DFT results

Pd1 Rb2 S2 (space group Cmc2₁)
functional: PBEsol
remark: doubtful
hole effective mass mh* harmonically averaged over directions: 1.725 m_0

Cd2 S3 Se3 Zn4 (space group P3m1)
functional: r2SCAN
calculated smallest direct gap: 1.181 eV

Ge2 Pb2 Si1 (space group Cm), [100] axis strained uniaxially by +2%
functional: PET-MAD-S 1.6 (machine-learned potential)
V/N: 29.2 Å³ per atom

Ca1 Cu4 P2 (space group Cmmm)
functional: PET-MAD-S 1.6 (machine-learned potential)
modulus of rigidity (Hill average): 52.34 GPa
isotropic Young's modulus in the Voigt–Reuss–Hill (VRH) scheme: 128.2 GPa
νH: 0.225
speed of sound (longitudinal, polycrystalline): 5.001 km s⁻¹
transverse wave speed cT in a polycrystalline solid: 2.980 km s⁻¹
θD^el: 404.3 K

Ag3 Cu1 Ru2 (space group Amm2), (001) biaxial strain, ε = +1.5%
functional: mBEEF
magnetization M: 0.65 μB/atom

ordered Mg₀.₅Zn₀.₅In (space group R3̄m)
functional: HSE06
remark: doubtful: the k-mesh, or the interpolation on it, may be too coarse
average DOS within approximately ±0.2 eV of the Fermi level: 0.318 states/eV per atom
⟨vF⟩: 11.55 10⁵ m/s

AuIn2SnBi (space group P3m1)
functional: BLYP
formation energy from the elements: 0.00 eV atom⁻¹

C1 Mn2 (space group Pnnm)
functional: PBEsol
a: 4.344 Å
unit-cell edge length b: 4.612 Å
unit-cell parameter c: 2.794 Å
mass density: 7.232 g/cm^3
average nearest-neighbour interatomic distance: 1.913 Å
minimum first-shell coordination distance d_min of C: 1.913 Å

C3H3N7S3 (space group P-1), at 3 GPa
functional: r²SCAN+rVV10
remark: doubtful
hole effective mass mh* harmonically averaged over directions: 2.061 m_0

Al1 Co3 Ti2 (space group P4/mmm), (001) biaxial strain, ε = -1.5%
functional: r2SCAN
magnetization M: 0.35 μB/atom

K2 Na1 O9 Ta3 (space group P3̄m1), biaxially strained by -2.4% in the (0001) plane, cell otherwise fixed
functional: MACE-MPA-0 (machine-learned potential)
E(ε) − E(0): 20.31 meV atom⁻¹
half-trace of the in-plane stress tensor (compression negative): -10.97 GPa

Pt2 S6 V1 (space group R3̄), spin polarization neglected
functional: LDA
remark: doubtful: it includes the strain energy of another functional's geometry
energy relative to the solution obtained from ferromagnetic initial spins: 148.5 meV per V atom

Ga1 Li1 S2 (space group Fdd2)
functional: PBE0
calculated bandgap: 4.86 eV
expt.: Ga1 Li1 S2 (Pna21): band gap = 4.15 eV

Al3 Rh2 Ru1 (space group P3̄m1)
functional: PBEsol
average DOS within approximately ±0.2 eV of the Fermi level: 0.195 states/eV per atom
modulus of rigidity (Hill average): 127.4 GPa
isotropic Young's modulus in the Voigt–Reuss–Hill (VRH) scheme: 319.7 GPa
second-order elastic constant C11: 386.9 GPa
second-order elastic constant C12: 132.0 GPa
second-order elastic constant C13: 131.7 GPa

O2 Ta1 (space group P2₁/c)
functional: PBEsol
V/N: 11.5 Å³ per atom
expt.: O2 Ta1 (I41/a): volume = 11.31 Å³/atom (diffraction)

Cs3NbO8 (space group I-42m)
functional: HSE06
formation energy from the elements: -1.40 eV atom⁻¹